Computed values

- monoclinic ordered AlP0.75As0.25 (Pm, no. 6): PET-MAD-S 1.6+D3(BJ) (machine-learned potential) atomic volume 20.8 Å³/atom
- orthorhombic MoGeSi (Cmmm, no. 65): DFT (PBE) length of lattice vector a 4.640 angstrom, b 8.075 angstrom, lattice constant c 4.636 angstrom, mass density 7.520 g/cm³, average nearest-neighbor distance ⟨dNN⟩ 2.641 angstrom, shortest Si–neighbor distance in the first coordination shell 2.592 angstrom
- GeSi2N4 (Imma): DFT (PBE) length of lattice vector a 5.623 angstrom, b 5.643 angstrom, lattice constant c 7.967 angstrom, mass density 4.856 g/cm³, average nearest-neighbor distance ⟨dNN⟩ 1.838 angstrom, shortest Si–neighbor distance in the first coordination shell 1.788 angstrom
- tetragonal LuPrSn6 (P4/mmm, no. 123): DFT (PBE) magnetic moment per atom 0.30 μ_B/atom
- monoclinic CdHgZn3Te5 (Cm, no. 8), Cm order with 67% unlike pairs: DFT (PBEsol) energy relative to the Cm ordering with 33% unlike pairs -0.100 meV atom⁻¹
- monoclinic ordered W0.5Mo0.5S2 (Pm, no. 6), +2.25% biaxial strain in the (001) plane: GFN1-xTB (tight binding) directional harmonic mean hole mass ⟨1/mh*⟩⁻¹ 0.726 m_0, strain energy per atom 11.16 meV atom⁻¹, average of the two in-plane principal stresses (tension taken as positive) 4.474 GPa
- monoclinic ZnSnO3 (Cm, no. 8): DFT (PBEsol) (remark: doubtful) length of lattice vector a 12.83 angstrom, lattice constant c 5.783 angstrom, average nearest-neighbor distance ⟨dNN⟩ 1.989 angstrom, minimum Sn–neighbor distance d_min 1.959 angstrom
- PbCdS2 (P3m1), at 1 GPa: GLLB-SC effective mass of electrons 0.47 m_0
- orthorhombic Pt3Cd3Sn2 (Pmm2, no. 25), +3% biaxial strain in the (001) plane: DFT (PBE) atomic volume 21.5 Å³/atom
- trigonal InGaAlP3 (P3m1, no. 156), +1% biaxial strain in the (0001) plane: DFT (PBEsol) (remark: doubtful) average electronic part of the relative permittivity 10.21
- hexagonal WCrAlC (P63mc, no. 186): DFT (PBEsol) density of states within about 0.2 eV of the Fermi energy 0.731 states/eV per atom
- cubic TiSiO4 (F-43m, no. 216): PBE0 computed band gap 6.43 eV
- orthorhombic BC2N (Pmm2, no. 25): HSE06@PBE computed smallest direct gap 3.106 eV
- 21R-SiC (R3m): DFT (PBEsol) length of lattice vector a 3.081 angstrom, lattice constant c 52.90 angstrom, mass density 3.216 g/cm³, average nearest-neighbor distance ⟨dNN⟩ 1.886 angstrom, minimum Si–neighbor distance d_min 1.885 angstrom; vs lab value: a = 3.073, c = 52.78 Å (21R, 300 K); SiC (phase not stated): density = 3.21 g/cm³ (platelets)
- Al3P2As (P3m1), +2.4% biaxial strain in the (0001) plane, other dimensions held: DFT (LDA) directional harmonic mean hole mass ⟨1/mh*⟩⁻¹ 0.291 m_0, strain energy per atom 14.89 meV atom⁻¹, average of the two in-plane principal stresses (tension taken as positive) 4.544 GPa
- orthorhombic NbTi3Si8 (Pmm2, no. 25), +2% uniaxial strain along [100]: DFT (PBEsol) strain energy per atom 3.735 meV atom⁻¹, tension-positive uniaxial stress 4.436 GPa
- monoclinic NaY2ScS4 (C2/m, no. 12): DFT (PBE) (remark: doubtful: the average over energy may be far from the value at the Fermi level itself, and can even change the other way) density of states within about 0.2 eV of the Fermi energy 0.354 states/eV per atom
- trigonal GeSb2O6 (P-31m, no. 162): MACE-MPA-0 (machine-learned potential) lowest zone-centre optic mode frequency (negative when imaginary) -49.82 cm⁻¹
- monoclinic Cu4SnSiO8 (C2/m, no. 12): SevenNet-0 (machine-learned potential) polycrystalline shear modulus in the Voigt-Reuss-Hill approximation 34.79 GPa, modulus of elasticity (Hill average) 96.11 GPa, Poisson's ratio (Voigt–Reuss–Hill average) 0.381, polycrystalline P-wave velocity 5.611 km/s, aggregate shear-wave velocity VS 2.458 km/s, ΘD (elastic) 372.7 K
- orthorhombic MgGeO2 (Amm2, no. 38), at 5 GPa: HSE06@PBE computed band gap 1.63 eV
- CuBiO2 (P4mm): DFT (PBEsol) atomic volume 14.0 Å³/atom
- Y2O2Se (I4/mmm): DFT (PBEsol) atomic volume 17.2 Å³/atom
- SrHfSb2Te2 (P4mm), -2.25% biaxial strain in the (100) plane: DFT (PBE) (remark: without LO-TO splitting) ω_max(Γ) 150 cm⁻¹
- tetragonal ordered Mg0.5Zn0.5Cu3 (P4/mmm, no. 123), +0.8% biaxial strain in the (110) plane: r²SCAN+D4 density of states within about 0.2 eV of the Fermi energy 0.285 states/eV per atom
- trigonal TaWAl10 (P312, no. 149), -2.4% uniaxial strain along [11-20]: DFT (PBE) (remark: doubtful) density of states within about 0.4 eV of the Fermi energy 0.294 states/eV per atom
- orthorhombic WVO4 (Cmmm, no. 65), +0.5% uniaxial strain along [010]: PET-OMat-S (machine-learned potential) (remark: doubtful: it relaxed to a cell whose proportions differ from the given one's by over 8%) strain energy per atom 0.257 meV atom⁻¹, tension-positive uniaxial stress 1.433 GPa
- trigonal ordered MoS1.5Se0.5 (P3m1, no. 156): GW (G0W0 from PBE) computed band gap 1.13 eV; vs lab value: MoS1.5Se0.5 (alloy, P63/mmc): optical gap = 1.79 eV (1 layer, photoluminescence)
- trigonal Ti2VS4Se2 (P3m1, no. 156), -3% biaxial strain in the (0001) plane: PBE+D3(BJ) magnetic moment per atom 0.07 μ_B/atom
- tetragonal TiNbO4 (I-4m2, no. 119): vdW-DF density of states within about 0.2 eV of the Fermi energy 0.591 states/eV per atom, spin polarization ratio near the Fermi energy 74.20 %, largest local spin magnetic moment μ_spin 0.465 μB
- triclinic Si2As3PO14 (P1, no. 1), +2% biaxial strain in the (001) plane: RPBE directional harmonic mean hole mass ⟨1/mh*⟩⁻¹ 2.407 m_0
- CoF2 (P42/mnm): DFT (PBEsol) largest local spin magnetic moment μ_spin 2.559 μB; vs lab value: ordered moment = 2.57 μB (rutile, powder, for Co, neutron diffraction)
- tetragonal Pb2MgMoO6 (I4/m, no. 87), -2% biaxial strain in the (001) plane: PET-OMat-S (machine-learned potential) atomic volume 12.7 Å³/atom